Simulation summary

Task: estimate the LAK result for Pb2BiTaO6 (Amm2) (+3% biaxial strain in the (100) plane).
Answer: computed smallest direct gap 2.541 eV

Q: What does LDA give for rutile TiO2 (P4_2/mnm, tetragonal) ((001)-plane biaxial strain: +0.5%)?
A: The computed smallest direct gap is 1.782 eV.
In experiments on unstrained TiO2 (rutile, P42/mnm), the smallest direct gap is 3.2 eV.

Task: estimate the PBEsol result for tetragonal Sr2ScTaO6 (P4/mmm, tetragonal).
Answer: computed smallest direct gap 1.448 eV

Task: estimate the PBE+D4 result for K4Li2AsP (Amm2) (-3% biaxial strain in the (001) plane).
Answer: computed smallest direct gap 1.105 eV

Q: What does PBE give for orthorhombic ordered Sn0.5Ge0.5O2 (Cmmm, orthorhombic) (uniaxial [001] strain of +1%)?
A: The computed smallest direct gap is 0.606 eV.

Task: estimate the PBE+D3 result for trigonal Ga5AlN6 (P3m1, trigonal) ((0001)-plane biaxial strain: -1.5%).
Answer: computed smallest direct gap 2.227 eV

Task: estimate the PBE+U result for Pb2HfTiO6 (P4mm).
Answer: computed smallest direct gap 2.797 eV

Q: What does HSE06@PBE give for monoclinic SnSi5C6 (Cm, monoclinic) (uniaxial [001] strain of -0.75%)?
A: The computed smallest direct gap is 3.218 eV.

Q: What does PBEsol+U give for rhombohedral HgB2TiO6 (R-3, rhombohedral) ((0001)-plane biaxial strain: -0.75%)?
A: The computed smallest direct gap is 2.519 eV.

Q: What does HSE06@PBE give for Ga2AlB3N6 (Amm2) (at 6 GPa)?
A: The computed smallest direct gap is 3.601 eV.

Task: estimate the HSE06@PBE result for tetragonal ordered Cd0.5Hg0.5Br2 (P-4m2, tetragonal) ((001)-plane biaxial strain: -0.75%).
Answer: computed smallest direct gap 2.800 eV

Task: estimate the HSEsol result for a sheet of AgBiPCl.
Answer: computed smallest direct gap 1.483 eV

Task: estimate the PBEsol result for orthorhombic TiGeSi2O8 (Imm2, orthorhombic).
Answer: computed smallest direct gap 1.782 eV

Task: estimate the HSE06 result for 1T-PtS2 (P-3m1) (on the lattice of PtSe2).
Answer: computed smallest direct gap 1.124 eV

Task: estimate the HSE06@PBE result for α-LiBO2.
Answer: computed smallest direct gap 7.450 eV
In experiments on it, the optical gap is 7.56 eV (vacuum-UV transmission cutoff).

Task: estimate the PBE result for GeSi2 (Imm2).
Answer: computed smallest direct gap 1.039 eV

Q: What does PBE give for tetragonal MgTiO3 (P4mm, tetragonal)?
A: The computed smallest direct gap is 3.250 eV.
As measured, MgTiO3 (geikielite, R-3) has a band gap of 3.7 eV.

Q: What does HSE06@PBE give for tetragonal ZrO2 ((001)-plane biaxial strain: -1.2%)?
A: The computed smallest direct gap is 6.281 eV.
Experiment gives ZrO2 (tetragonal, P42/nmc) a smallest direct gap of 5.87 eV (film, nanostructure, 5 nm layers in Al2O3 nanolaminate, Al2O3 absorption subtracted, optical transmission and reflection).

Q: What does WC give for tetragonal Ba2ScGaO4F2 (I4/mmm, tetragonal) ((110)-plane biaxial strain: +1%)?
A: The computed smallest direct gap is 3.211 eV.

Q: What does HSE06@PBE give for a sheet of ordered As2Se1.5S1.5?
A: The computed smallest direct gap is 2.710 eV.

Q: What does WC give for cubic BaTiO3 (uniaxial [001] strain of +4.5%)?
A: The computed smallest direct gap is 1.809 eV.
As measured, unstrained BaTiO3 (Pm-3m) has a band gap of 3.41 eV (thermal gap from high-temperature equilibrium conductivity (above 600 C), conductivity minimum vs PO2).

Task: estimate the HSE06@PBE result for ZnCdGaAl3O8 (R3m) (-0.75% biaxial strain in the (0001) plane).
Answer: computed smallest direct gap 4.587 eV

Task: estimate the PBE0@PBE result for tetragonal GaAl2PAs2 (I-4m2, tetragonal) ((001)-plane biaxial strain: +3%).
Answer: computed smallest direct gap 2.201 eV

Task: estimate the r²SCANh result for orthorhombic Pd3Nb2Se8 (Pbam, orthorhombic).
Answer: computed smallest direct gap 1.224 eV

Q: What does WC give for orthorhombic GeSi5 (Imm2, orthorhombic)?
A: The computed smallest direct gap is 0.933 eV.

Q: What does PBE+D3(BJ) give for rutile SnO2 (+2% biaxial (001) strain at constant perpendicular cell length) (remark: doubtful: the gap is so narrow that the bands may be crossed or inverted)?
A: The computed smallest direct gap is 0.131 eV.
In the lab, unstrained SnO2 (rutile, P42/mnm) shows a band gap of 3.8 eV (powder, UV-vis-NIR diffuse reflectance).

Q: What does PBE0 give for rhombohedral ScYO3 (R3c, rhombohedral)?
A: The computed smallest direct gap is 6.981 eV.

Q: What does GLLB-SC give for spinel CdIn2O4 ((001)-plane biaxial strain: +0.8%)?
A: The computed smallest direct gap is 2.603 eV.

Q: What does PBE+rVV10L give for a sheet of BiSbTe3 (+1.6% biaxial strain in its plane)?
A: The computed smallest direct gap is 0.954 eV.

Task: estimate the HSE06@PBE result for tetragonal TaO2F (P4/mmm, tetragonal).
Answer: computed smallest direct gap 4.340 eV
In the lab, TaO2F (perovskite-type with empty A site, Pm-3m) shows a band gap of 4.1 eV (powder, diffuse reflectance).

Q: What does GW (G₀W₀@PBE) give for B1 RbI?
A: The computed smallest direct gap is 5.988 eV.
Experiment gives it a band gap of 6.1 eV (rocksalt).

Q: What does PBE+D3(BJ) give for w-BN (P63mc) (+0.75% biaxial strain in the (0001) plane)?
A: The computed smallest direct gap is 8.193 eV.
Measurements on BN (hexagonal (layered), P63/mmc) find a smallest direct gap of 6.42 eV (film, 300 K, photocurrent excitation spectroscopy).